Computed values

We ran PET-OMat-S (machine-learned potential) on CoPt2Cu in R-3m, no. 166 and found that its elastic constant C44 is 62.69 GPa, its Poisson's ratio (Hill average) is 0.318, its longitudinal speed of sound in a polycrystal is 4.445 km/s, its transverse speed of sound in a polycrystal is 2.299 km/s and its elastic Debye temperature is 319.7 K. We ran r²SCAN on SnGeSi5C3 in Cm, no. 8 and found that its energy of formation is 0.25 eV per atom. When the Y(Ta) defect (14-fold site) in Ta2Se in P4/nmm, no. 129 (sublattice concentration 1/16) is calculated with rev-vdW-DF2, the density of states within about 0.4 eV of the Fermi level is 0.575 states/eV per atom. We ran PET-OMAD-S (machine-learned potential) on Zr4IrGa in I422, no. 97 and found that its shear modulus (Hill average) is 23.08 GPa, its Young's modulus (Hill average) is 64.99 GPa, its elastic constant C11 is 153.3 GPa, its elastic constant C12 is 123.2 GPa, its elastic constant C13 is 93.59 GPa and its elastic constant C33 is 139.1 GPa. When a (100) slab of MgTiO3 in P-1, no. 2 (t_film = 15.1 Å) is calculated with r2SCAN+rVV10, the surface energy is 1.00 J/m². We ran PBEsol on a (100) slab of NbGeAs in P4/nmm, no. 129 (t_film = 10.7 Å) and found that its work function is 4.46 eV. When the Al(Ge) defect (site 1 of 2) in ordered Zr0.5Ti0.5GeO4 in P2, no. 3 (sublattice concentration 1/4) is calculated with Hartree-Fock, the net spin moment of the cell is 1 μB and the largest spin moment on one atom is 0.536 μB. When the Hg(Zn) defect in Ca5ZnO6 in C2/m, no. 12 (sublattice concentration 1/4) is calculated with r²SCAN, the calculated widest gap near the Fermi level is 3.135 eV and the calculated gap between filled and empty levels is 3.135 eV. When the Si(C) defect (site 2 of 4) in Hf5Ti2C7 in C2/m, no. 12 (sublattice concentration 1/21) is calculated with r²SCAN, the substitution energy is 3.56 eV. We ran LDA on the neutral v(S) defect (site 3 of 7) in ordered Hf0.75Ti0.25S1.75Se0.25 in Cm, no. 8 (36 atoms per supercell) and found that its net spin moment of the cell is 0.000 μB and its largest spin moment on one atom is 0.001 μB. When a two-dimensional crystal of ordered Zr0.5Ti0.5Se2 in C2/m, no. 12 (1-layer-thick film) is calculated with HSE06+D3(BJ) (remark: doubtful: this k-mesh is coarse for a metal), the ionization potential is 5.77 eV. When the neutral v(Pd) defect in Ba2Pd6BAs in C2/m, no. 12 (30-atom cell, chemical potentials of the pure elements) is calculated with r2SCAN+SOC (remark: doubtful: it includes the strain energy of another functional's geometry), the defect formation energy is 0.86 eV. We ran HSE06+D3 on ordered PtSe0.25S1.75 in Pm, no. 6 and found that its density is 7.709 g/cm³, its mean distance to the nearest neighbour is 2.378 Å, its lattice constant a is 6.138 Å, its lattice constant b is 3.543 Å, its lattice constant c is 10.93 Å and its β of the conventional cell is 100.8 °. We ran r²SCAN on a (100) slab of YbAu2Si2 in I4/mmm, no. 139 (t_film = 4.3 Å) and found that its work function is 4.28 eV. When a (10-10) slab of Ga2AlSb3 in P63mc, no. 186 (t_film = 7.5 Å) is calculated with r²SCAN, the electron affinity is 3.99 eV. We ran mBEEF on Ta2CoSi2 in C2/m, no. 12 and found that its density of states within about 0.4 eV of the Fermi level is 0.491 states/eV per atom. When the neutral Sn(Sb) defect (site 2 of 4) in Au4In3SnSb4 in Cm, no. 8 (36-atom cell, chemical potentials of the pure elements) is calculated with r2SCAN+SOC (remark: doubtful: it includes the strain energy of another functional's geometry), the defect formation energy is -0.31 eV. When HfZrCuSi4 in Cmcm, no. 63 is calculated with PBEsol (remark: without LO-TO splitting), the top optical phonon is 432 cm⁻¹. When the Ga(Pb) defect in TiPdPb in F-43m, no. 216 (sublattice concentration 1/8) is calculated with OFR2 (remark: doubtful: it includes the strain energy of another functional's geometry), the substitution energy is -0.26 eV. We ran mBJ on a neutral Se vacancy (site 2 of 2) in LiAlSe2 in Pna21 (32-atom cell) and found that its calculated widest gap near the Fermi level is 3.490 eV and its calculated gap between filled and empty levels is 3.490 eV. Measurements on undoped LiAlSe2 (Pna21) find a band gap of 3.6 eV (powder, optical band gap). When the neutral v(Br) defect in Cs2RuCl5Br in I4mm, no. 107 (36-atom cell, chemical potentials of the pure elements) is calculated with r²SCAN, the defect formation energy is 1.47 eV. When ScPdSi in P-6m2, no. 187 is calculated with r²SCAN, the energy of formation is -0.98 eV per atom. When the Sb(Cu) defect (site 1 of 2) in enargite Cu3AsS4 (sublattice concentration 1/12) is calculated with PBEsol, the density of states within about 0.4 eV of the Fermi level is 0.244 states/eV per atom. We ran PBEsol on the neutral Mo(Cr) defect in Mo4Cr in I4/m, no. 87 (25-atom supercell, Mo-rich conditions) and found that its defect formation energy is 0.09 eV. We ran BLYP on the (100) surface of Co3Si in I4/mmm (5.3 Å film) and found that its net moment is 0.78 μB per atom. We ran r2SCAN+SOC on Tl substituting for Al in Ti4Al in C2/c (1 in 6) (remark: doubtful: it includes the strain energy of another functional's geometry) and found that its substitution energy is 0.90 eV. We ran rVV10 on ordered AgAlS0.5Se1.5 in C2, no. 5 and found that its calculated smallest direct gap is 1.235 eV. When TiSi3C4 in Cm is calculated with r²SCAN, the hole mass (harmonic mean over directions) is 1.170 m_e. We ran HSE06 on the Sb(Sn) defect in a sheet of InSnTe (sublattice concentration 1/8) (remark: doubtful: it includes the strain energy of another functional's geometry) and found that its substitution energy is 0.64 eV. We ran r2SCAN+SOC on the (100) surface of TaNbMo2 in Cmm2 (9.5 Å film) (remark: doubtful: it includes the strain energy of another functional's geometry) and found that its surface energy is 3.24 J/m². We ran PET-OMat-S (machine-learned potential) on HfTi4MoSi4 in P4/m, no. 83 and found that its elastic constant C44 is 111.0 GPa, its highest zone-centre vibration of the computed cell is 450.7 cm⁻¹, its energy of mixing from Hf5MoSi4 and Ti5MoSi4 in the P4/m structure is 34.13 meV/atom, its Poisson's ratio (Hill average) is 0.226, its longitudinal speed of sound in a polycrystal is 6.848 km/s and its transverse speed of sound in a polycrystal is 4.075 km/s. When the neutral N(i) defect in Mg15Si in P-6m2, no. 187 (48 atoms per supercell) is calculated with TM, the density of states within about 0.4 eV of the Fermi level is 0.395 states/eV per atom.